Computed values

At the r2SCAN+rVV10 level, Ca5Ga2Sb6 (space group Pbam) shows a formation energy per atom of -0.92 eV atom⁻¹.

At the r2SCAN+rVV10 level, L21 InCu2Sc shows a formation energy per atom of -0.36 eV atom⁻¹.

At the revTPSS level, Ni4Cr (space group I4/m, #87) shows a formation energy per atom of -0.01 eV atom⁻¹.

According to r²SCAN, Ti6NbRh5 (space group Immm) has a formation energy per atom of -0.73 eV atom⁻¹.

According to r2SCAN+rVV10, orthorhombic ZnSnN2 (space group Pna21) has a formation energy per atom of -0.15 eV atom⁻¹.

At the r²SCAN level, Al3Hf3C5 (space group P63/mmc, #194) shows a formation energy per atom of -0.71 eV atom⁻¹.

According to r²SCAN, Gd3SbO3 (space group C2/m, #12) has a formation energy per atom of -3.03 eV atom⁻¹.

At the r²SCAN level, Fe4AlGe (space group P3m1) shows a formation energy per atom of 0.01 eV atom⁻¹.

At the r²SCAN level, ScAuS2 (space group R-3m, #166) shows a formation energy per atom of -1.39 eV atom⁻¹.

According to r2SCAN+U, Mo3Cs2O10 (space group C2/c, #15) has a formation energy per atom of -2.09 eV atom⁻¹. As measured, it has a formation enthalpy of -3075 kJ/mol (monoclinic, powder, 298.15 K, solution calorimetry).

According to r²SCAN, MnZn2Ga (space group P4/mmm) has a formation energy per atom of -0.13 eV atom⁻¹.

According to r²SCAN, SnCoSc (space group Pnma, #62) has a formation energy per atom of -0.45 eV atom⁻¹.

At the r²SCAN level, GaInAg2Te2Se2 (space group C2, #5) shows a formation energy per atom of -0.43 eV atom⁻¹.

At the r2SCAN+rVV10 level, Ba3Nb2O18P4 (space group P-1, #2) shows a formation energy per atom of -2.96 eV atom⁻¹.

According to r²SCAN, Ti2SnO6 (space group P21/c) has a formation energy per atom of -2.80 eV atom⁻¹.

At the r2SCAN+rVV10 level, InNi2Ge (space group P21/m, #11) shows a formation energy per atom of -0.21 eV atom⁻¹.

At the r²SCAN level, CuLiO (space group I4/mmm, #139) shows a formation energy per atom of -1.30 eV atom⁻¹. Measurements on it find a formation enthalpy of -391.9 kJ/mol (powder, 298 K, oxide melt drop solution calorimetry).

At the HSE06 level, Ti3B3N (space group Cmcm, #63) shows a formation energy per atom of -1.29 eV atom⁻¹.

According to r²SCAN, Ir3Zr2Si5 (space group Ibam, #72) has a formation energy per atom of -0.90 eV atom⁻¹.

At the HSE06 level, SnBa2S4 (space group P21/c, #14) shows a formation energy per atom of -1.59 eV atom⁻¹.

At the r²SCAN level, Mn3W3B4 (space group Amm2, #38) shows a formation energy per atom of -0.40 eV atom⁻¹.

According to r²SCAN, Sc2Pt5Al (space group Pbam) has a formation energy per atom of -1.20 eV atom⁻¹.

At the r²SCAN level, In2Nb3ZrC2 (space group P3m1, #156) shows a formation energy per atom of -0.60 eV atom⁻¹.

According to r2SCAN+U, Na5Ni9O16 (space group P2/m) has a formation energy per atom of -1.22 eV atom⁻¹.

At the r²SCAN level, Na2SiP2 (space group Ibam, #72) shows a formation energy per atom of -0.53 eV atom⁻¹.

According to MS2, Al2Pd (space group Fm-3m, #225) has a formation energy per atom of -0.58 eV atom⁻¹.

At the r²SCAN level, LiSiB (space group F-43m, #216) shows a formation energy per atom of -0.18 eV atom⁻¹.

At the r2SCAN+U+rVV10 level, SrCo4Te4O12Cl2 (space group C2/c, #15) shows a formation energy per atom of -1.43 eV atom⁻¹.

According to HSE06, MnV2O5 (space group Cmcm) has a formation energy per atom of -2.46 eV atom⁻¹.

According to r²SCAN, ZrTa3N6 (space group P21/m) has a formation energy per atom of -1.36 eV atom⁻¹.

At the r2SCAN+rVV10 level, ZrCa6Se8 (space group Fm-3m, #225) shows a formation energy per atom of -2.17 eV atom⁻¹.

According to HSE06, orthorhombic perovskite VCaO3 has a formation energy per atom of -2.90 eV atom⁻¹.